| Formula | Space group | Case | Theory | Volume [Å³ per atom] | experiment |
|---|---|---|---|---|---|
| LaScO3 | P3m1 | at 8 GPa | DFT (PBEsol) | 12.8 | LaScO3 (Pnma) at ambient pressure: volume 13.31 Å³/atom (diffraction) |
| orthorhombic ordered GaTe0.5S0.5 | #46 | biaxially strained by -1.5% in the (001) plane | PET-OMat-S (machine-learned potential) | 26.8 | - |
| hexagonal Mg2O3Zn | #187 | uniaxially strained by +2.4% along [1-100] | DFT (PBE) | 11.6 | - |
| bcc scandium | - | - | DFT (r2SCAN) | 25.1 | Sc (P63/mmc): volume 24.81 Å³/atom (diffraction) |
| rhombohedral ordered Mg0.5Cd0.5S | #166 | biaxially strained by +1.5% in the (0001) plane | DFT (PBE) | 19.7 | - |
| monoclinic ordered Li2Si0.5Ge0.5O3 | #8 | uniaxially strained by +2.4% along [001] | DFT (PBEsol) | 10.3 | - |
| Hf3NbO8 | I-42m | - | MACE-MPA-0 (machine-learned potential) | 11.2 | - |
| MnZnAl4Te8 | C2 | +1% biaxial strain in the (001) plane | DFT (PBEsol) | 30.3 | - |
| orthorhombic ordered Ge0.25Si0.75O2 | #65 | - | PET-OMat-S (machine-learned potential) | 8.5 | - |
| trigonal Cu2O4SnZn | #164 | biaxially strained by -0.5% in the (0001) plane | rigid-ion Morse (force field) | 13.1 | - |
| rhombohedral ordered In0.2Al0.8P0.4As0.6 | #160 | uniaxially strained by +2% along [0001] | GFN1-xTB (tight binding) | 22.6 | - |
| cubic CsO6Os2 | #227 | uniaxially strained by +3% along [001] | DFT (PBE) | 15.3 | - |
| B4 zinc monoxide | - | biaxially strained by -1.6% in the (0001) plane | SevenNet-l3i5+D3(BJ) (machine-learned potential) | 12.0 | unstrained ZnO (P63mc): volume 11.90 Å³/atom (293 K, diffraction) |
| orthorhombic GeSc2SeTe3 | #44 | uniaxially strained by -3% along [010] | PET-OMAD-S+D3(BJ) (machine-learned potential) | 24.8 | - |
| trigonal BiMgMn2Sb | #156 | - | DFT-LDA | 19.3 | - |
| tetragonal HgS4SiZn | #82 | - | PW91 | 23.4 | - |
| wurtzite GaSb | P63mc | - | DFT (PBE) | 30.0 | - |
| orthorhombic O5TiW | #31 | pressure: 10 GPa | DFT (r2SCAN) | 12.4 | - |
| orthorhombic Fe2RbS3 | #63 | - | MACE-MPA-0 (machine-learned potential) | 22.1 | volume 23.52 Å³/atom (diffraction) |
| orthorhombic CoNiSi2 | #31 | biaxially strained by -0.5% in the (100) plane | DFT (PBE) | 11.9 | - |
| MgHfZr2 | Pmm2 | at 6 GPa | PET-MAD-S 1.6 (machine-learned potential) | 20.8 | - |
| monoclinic BiSe4V | #8 | pressure: 1 GPa | PBE+D3(BJ) | 22.6 | - |
| cubic BaBrF | #216 | pressure: 4 GPa | SevenNet-0+D3(BJ) (machine-learned potential) | 26.9 | BaBrF (P4/nmm) at ambient pressure: volume 25.20 Å³/atom (diffraction) |
| cubic lead metastannate | #221 | pressure: 5 GPa | DFT-LDA | 12.8 | PbSnO3 (Fd-3m) at ambient pressure: volume 15.39 Å³/atom (diffraction) |
| monoclinic SSe5TiZr2 | #8 | pressure: 4 GPa | PBE+D3(BJ) | 20.9 | - |
| 2H-carborundum | #186 | - | CHGNet 0.3.0 (machine-learned potential) | 10.5 | volume 10.34 Å³/atom (diffraction) |
| tetragonal dinickel boride | #140 | - | PET-OMat-S (machine-learned potential) | 8.7 | volume 8.82 Å³/atom (diffraction) |
| monoclinic magnesium metaphosphate | #15 | - | DFT-LDA | 11.1 | - |
| tetragonal barium ferroniobate | #123 | biaxially strained by -1.6% in the (110) plane | DFT (PBE) | 13.7 | - |
| trigonal GeSi2 | #156 | uniaxially strained by +2% along [0001] | DFT-LDA | 20.5 | - |
| rock-salt lead monotelluride | - | uniaxially strained by -0.75% along [111] | CHGNet 0.3.0 (machine-learned potential) | 35.5 | unstrained PbTe (Fm-3m): volume 33.73 Å³/atom (diffraction) |
| CaCu2Si2 | I4/mmm | - | LAK | 16.5 | volume 16.32 Å³/atom (diffraction) |